Computed values

[SevenNet-0 (machine-learned potential)] Ba2SrCaTe4 in Cmmm: Voigt–Reuss–Hill shear modulus = 12.14 GPa, Hill-averaged Young's modulus = 31.95 GPa, highest Γ-point phonon frequency of the simulation cell = 119.8 1/cm, ΔE_mix vs. Cmmm Ba3CaTe4 and Cmmm Sr3CaTe4 = 25.4 meV/atom, ν_VRH = 0.316, longitudinal acoustic velocity (polycrystalline average) = 3.080 km/s
[PET-MAD-S 1.6 (machine-learned potential)] SrSnSSe in P4/mmm: average volume per atom = 27.7 Å³ per atom
[r2SCAN+rVV10] Sr2IrRuFe2Si4 in C222: average volume per atom = 17.4 Å³ per atom
[WC] TiPb2O6 in P-31m: average volume per atom = 12.6 Å³ per atom
[PET-OMat-S (machine-learned potential)] Ti2NbW3N6 in R3: Voigt–Reuss–Hill shear modulus = 204.0 GPa, Hill-averaged Young's modulus = 506.2 GPa, C11 = 525.1 GPa, C12 = 200.9 GPa, C13 = 191.1 GPa, C33 = 739.6 GPa
[DFT (r2SCAN)] RhInSn in Ima2: average volume per atom = 19.8 Å³ per atom
[mTASK] TlBiCl6 in P312 (remark: doubtful): effective mass of electrons = 1.82 m0
[rVV10] NaTaOCl4 in C2, -2.4% biaxial strain in the (100) plane: lowest zone-center optical phonon frequency (negative if imaginary) = 18.53 1/cm
[DFT (r2SCAN)] Be3Hg2ZnS6 in P3m1, -3.6% biaxial (0001) strain at constant perpendicular cell length: strain energy = 25.66 meV/atom, avg. in-plane stress (+ = tension) = -6.606 GPa
[MACE-MPA-0 (machine-learned potential)] Ir2Ni in P-3m1, +1% axial strain in the [11-20] direction: average volume per atom = 13.5 Å³ per atom
[r2SCAN+D3(BJ)] HfSH2 in R-3m: average volume per atom = 11.8 Å³ per atom
[r2SCANh] RbLaIn2Cl6 in R3, +1.6% biaxial (10-10) strain at constant perpendicular cell length: calculated bandgap = 4.56 eV
[hybrid DFT (HSE06)] Mg2YFe2 in I4/mmm (remark: doubtful): formation enthalpy = 0.22 eV atom⁻¹
[PET-OMat-S (machine-learned potential)] K2LiScBr6 in I4/m: average volume per atom = 30.7 Å³ per atom
[hybrid DFT (HSE06)] ZnCrF6 in R-3, +2.4% uniaxial strain along [0001], other dimensions held: lowest zone-center optical phonon frequency (negative if imaginary) = 84.44 1/cm
[rev-vdW-DF2] SnGeBi2Te5 in R3m, +1.6% axial strain in the [1-100] direction: calculated bandgap = 0.24 eV
[DFT-LDA] hexagonal La2O3 in P-3m1, -1.5% axial strain in the [1-100] direction: average volume per atom = 15.5 Å³ per atom; vs expt.: unstrained La2O3 (Ia-3): volume = 18.62 Å³/atom (diffraction)
[MACE-MPA-0 (machine-learned potential)] Ta3Cr in Immm: lowest zone-center optical phonon frequency (negative if imaginary) = 110.5 1/cm
[DFT-LDA] BaMgSe2 in P63/mmc: effective mass of electrons = 0.18 m0
[DFT-LDA] HfCuZn in P-6m2: average volume per atom = 14.7 Å³ per atom
[DFT (r2SCAN)] TiAlAg2 in Cmcm: formation enthalpy = -0.05 eV atom⁻¹
[hybrid DFT (HSE06)] Nb2PdC in R-3m: lowest zone-center optical phonon frequency (negative if imaginary) = 79.80 1/cm
[DFT-LDA] WC-type NbN: average volume per atom = 10.7 Å³ per atom; vs expt.: volume = 10.44 Å³/atom (diffraction)
[DFT (r2SCAN)] MgCdSn2O6 in Pm: theoretical density = 5.550 g/cm3, nearest-neighbor distance averaged over all atoms = 2.031 angstrom, cell length a = 5.576 angstrom, lattice parameter b = 3.245 angstrom, lattice parameter c = 8.196 angstrom, conventional-cell β = 108.5 degrees
[DFT-LDA] ZrSi2 in Cmcm: average volume per atom = 16.0 Å³ per atom; vs expt.: volume = 16.79 Å³/atom (diffraction)
[RPA@r2SCAN] ZnSnN2 in R-3m: formation enthalpy = 0.12 eV atom⁻¹
[DFT (r2SCAN)] CsPbBiI6 in P312: average volume per atom = 54.4 Å³ per atom
[hybrid DFT (HSE06)] K2LiSb in R3m: lowest zone-center optical phonon frequency (negative if imaginary) = 87.27 1/cm
[hybrid DFT (HSE06)] TiW2C2 in Immm: calculated bandgap = 0.00 eV
[hybrid DFT (HSE06)] Ti2CuAl3 in Cmmm: lowest zone-center optical phonon frequency (negative if imaginary) = 133.0 1/cm
[HISS+SOC] Mg3Hg2Se3Te2 in Cm: effective mass of electrons = 0.15 m0
[DFT (r2SCAN)] Ba2H2Br3Cl in Pm: orientationally averaged electronic relative permittivity εr,∞ = 3.067, isotropically averaged refractive index n(λ → ∞) = 1.751